Simulation summary

manganese(II) metasilicate (MnSiO3) (R-3) by DFT (PBEsol) → mean atomic volume 9.4 Å3/atom [experimental value: MnSiO3 (P-1): volume 11.50 Å³/atom (diffraction)]